First-principles data

Calculations on Hg2TeBr3 (P21/c) with r2SCAN+D3(BJ) yield a calculated largest eigenvalue gap in the neighborhood of the Fermi level of 2.180 eV and a calculated E_LUMO − E_HOMO of 2.180 eV. Measurements on it find a band gap of 2.03 eV (optical absorption edge). With HSE06, we obtain for Ga substituting for Ge (site 4 of 4) in SnGe2Te3 (Cm) (1 in 12) a calculated largest eigenvalue gap in the neighborhood of the Fermi level of 0.553 eV and a calculated E_LUMO − E_HOMO of 0.000 eV. With TM, we obtain for the point defect Mg_V in α-vanadium pentoxide (1-in-8 replacement) (remark: doubtful: the cell's symmetry or starting geometry may have kept it from a lower structure) a calculated largest eigenvalue gap in the neighborhood of the Fermi level of 0.971 eV and a calculated E_LUMO − E_HOMO of 0.000 eV. In the lab, undoped V2O5 (Pmmn) shows an optical gap of 2.31 eV (powder, diffuse reflectance). With HSE06, we obtain for Bi substituting for Te in Be2SeTe (I-42d) (1 in 16) a calculated largest eigenvalue gap in the neighborhood of the Fermi level of 1.771 eV, a calculated E_LUMO − E_HOMO of 0.678 eV, a net spin magnetic moment per cell of 1 μ_B and a maximum site-projected spin moment of 0.290 μ_B. Calculations on a neutral Si vacancy in SnGe2SiO8 (P2/m) (48-atom cell) with HSE06 yield a calculated largest eigenvalue gap in the neighborhood of the Fermi level of 1.883 eV, a calculated E_LUMO − E_HOMO of 1.805 eV, a net spin magnetic moment per cell of 4 μ_B and a maximum site-projected spin moment of 0.718 μ_B. Calculations on Pt₂AgS₄ (No. 10) with HSE06 yield a calculated largest eigenvalue gap in the neighborhood of the Fermi level of 1.026 eV and a calculated E_LUMO − E_HOMO of 1.026 eV. With HSE06, we obtain for the neutral point defect V_P in K₄AgAuP₂ (No. 12) (32-atom host supercell) (remark: doubtful: differences from other cells or methods may come from unequal k-meshes, smearings or other settings) a calculated largest eigenvalue gap in the neighborhood of the Fermi level of 1.227 eV, a net spin magnetic moment per cell of 0.250 μ_B and a maximum site-projected spin moment of 0.021 μ_B. With HSE06+D3(BJ), we obtain for the point defect Se_S (site 1 of 2) in zirconium disulfide (No. 186) (1-in-16 replacement) a calculated largest eigenvalue gap in the neighborhood of the Fermi level of 1.386 eV and a calculated E_LUMO − E_HOMO of 1.386 eV. In experiments on undoped ZrS2 (phase not stated), the band gap is 1.68 eV (single crystal, 298 K, indirect, E perpendicular to c, optical transmission).